## SnSeS (P4/mbm), on the lattice of PbSeS
DFT (LDA) results
calculated band gap: 0.0 eV
measured: SnSeS (alloy, P-3m1): band gap = 1.59 eV (nanostructure, diffuse reflectance)